Within DFT-PBEsol, monoclinic Sn3Si2GeO12 in P2 (remark: doubtful) is found to have a hole mass (harmonic mean over directions) of 4.553 m_e.
Within PBE+D3, wurtzite zinc(II) sulfide(11-20) surface (5.7 Å film) is found to have an electron affinity of 3.35 eV. When ZnS (cubic, F-43m) is measured, the electron affinity is 3.9 eV (298 K).
orthorhombic BiAgKCsI5Br in Imm2 was studied in PBEsol+D3 (remark: doubtful: it includes the strain energy of another functional's geometry), where its energy of mixing from CsKAgBiBr6 and CsKAgBiI6 in the F-43m structure equals 5.894 meV/atom.
tetragonal In2CuAu3 in P4mm was studied in DFT-PBEsol, where its density of states within about 0.4 eV of the Fermi level equals 0.304 states/eV per atom.
Within DFT-PBEsol, orthorhombic GaIn3PSb2As in Pmm2 is found to have a formation energy of -0.11 eV per atom.
The (110) surface of Mn2ZnAl in P4/mmm (7.7 Å film) was studied in revPBE, where its density of states within about 0.2 eV of the Fermi level equals 0.844 states/eV per atom, its spin polarisation near the Fermi level equals -29.01 % and its largest spin moment on one atom equals 3.185 μB.
A sheet of ZrSSe in P3m1 (3 layers) was studied in PBE+D3(BJ) (remark: doubtful), where its ionization energy equals 5.71 eV.
trigonal Cd3S2Se(11-20) surface in P3m1 (8.5 Å film) was studied in hybrid DFT (HSE06), where its ionization energy equals 6.52 eV.
A neutral Li-on-Nb antisite in rhombohedral NbTaLi2O6 in R3 (40-atom cell) was studied in DFT (LDA), where its mean outward shift of the defect site's first shell of neighbours equals 0.088 Å and its largest shift of a host atom equals 0.211 Å.
ilmenite sodium niobium oxide(10-11) surface (4.4 Å film) was studied in MACE-MPA-0 (machine-learned potential), where its surface energy equals 0.61 J/m².
Mg4SnGeSi2N8 in P1 was studied in GLLB-SC (remark: doubtful), where its hole mass (harmonic mean over directions) equals 2.253 m_e.
The (010) surface of InGa2As3 in Imm2 (18.3 Å film) was studied in HSE06@PBE, where its ionization energy equals 5.20 eV.
Within hybrid DFT (HSE06), the (11-20) surface of MgGeN2 in P3m1 (8.0 Å film) is found to have an electron affinity of 3.73 eV.
ZnMn2S4 in Fd-3m was studied in DFT-PBE, where its formation energy equals -0.60 eV per atom.
The (11-20) surface of CuPt-ordered InAlP2 in R3m (8.0 Å film) was studied in HSE06@PBE, where its theoretical band gap equals 2.10 eV. Measurements on Al0.5In0.5P (alloy, F-43m) find a smallest direct gap of 2.69 eV (film, 5 K).
Within DFT (LDA), TlBiSeTe in R3m is found to have a theoretical widest gap near the Fermi level of 0.261 eV and a theoretical gap between filled and empty levels of 0.261 eV.
A Si-on-Sb substitution (site 3 of 3) in monoclinic BiSb3Te6 in Cm (1 in 9) was studied in r2SCAN+rVV10 (remark: doubtful), where its net spin moment of the cell equals 0.254 μB and its largest spin moment on one atom equals 0.023 μB.
Within PET-OMat-S (machine-learned potential), the (010) surface of Sr2CuO3 in Immm (5.9 Å film) is found to have a surface energy of 1.01 J/m².
In2Al3GaN6 in P1 was studied in SevenNet-0 (machine-learned potential), where its shear modulus (Hill average) equals 86.78 GPa, its Young's modulus (Hill average) equals 222.8 GPa, its highest zone-centre vibration of the computed cell equals 673.8 cm⁻¹, its energy of mixing from InAl2N3 and InGa2N3 in the Cmc21 structure equals -2.612 meV/atom, its Poisson's ratio (Hill average) equals 0.283 and its Vickers hardness (empirical estimate) equals 13.10 GPa.
Within DFT-PBEsol, an Al-on-Ir substitution in pyrite iridium dioxide (25% Al) is found to have a density of states within about 0.4 eV of the Fermi level of 0.545 states/eV per atom.
A film with its surfaces parallel to the (10-10) planes of Sn2AgAu (about 7 Å thick, with Pb for the outermost Sn) was studied in DFT (LDA), where its work function equals 4.14 eV.
Within DFT-PBEsol, monoclinic Co2GeSi(001) surface in P2_1 (4.6 Å film) (remark: doubtful: it includes the strain energy of another functional's geometry) is found to have a surface energy of 2.16 J/m².
Within r2SCAN+rVV10, a free-standing 2D crystal of rhombohedral BiSbTe3 in R3m (1 layer) (remark: doubtful: it includes the strain energy of another functional's geometry) is found to have a formation energy of -0.13 eV per atom.
δ-AuSn in P63/mmc was studied in DFT (r2SCAN), where its density of states within about 0.4 eV of the Fermi level equals 0.293 states/eV per atom.
Within DFT-PBEsol, orthorhombic GeSiO4 in Cmmm is found to have a formation energy of -2.24 eV per atom.
Within DFT (r2SCAN), orthorhombic IrRhO4(100) surface in Cmmm (12.8 Å film) (remark: doubtful: it includes the strain energy of another functional's geometry) is found to have a surface energy of 1.87 J/m².
hexagonal zinc telluride(10-10) surface in P6_3mc (11.1 Å film) was studied in DFT-PBEsol, where its mean distance to the nearest neighbour equals 2.584 Å, its distance between the film's outermost nuclei equals 9.149 Å and its shortest distance between two atoms equals 2.520 Å.
Within DFT-PBEsol, tetragonal Ti3ZrN4 in P4/mmm is found to have a formation energy of -1.91 eV per atom.
Within DFT (r2SCAN), a W-on-Zr substitution (site 2 of 2) in monoclinic TiZr2HfN4 in P2/m (1 in 8) is found to have a lattice constant a of 5.444 Å, a lattice constant b of 3.167 Å, a lattice constant c of 5.517 Å, a mean distance from the doped site to its 6 nearest neighbours of 2.264 Å and a change in volume per atom of -1.227 %.
monoclinic Al2GaInN4 in Cm was studied in HSE06@PBE, where its theoretical smallest direct gap equals 2.928 eV.
A free-standing 2D crystal of orthorhombic antimony(III) selenide in Pnma (1 layer) was studied in PET-OMAD-S+D3(BJ) (machine-learned potential), where its formation energy equals -0.05 eV per atom.
A free-standing 2D crystal of orthorhombic SnGeSSe in Pmc2_1 (4 layers) was studied in HSE06@PBE, where its theoretical band gap equals 1.04 eV.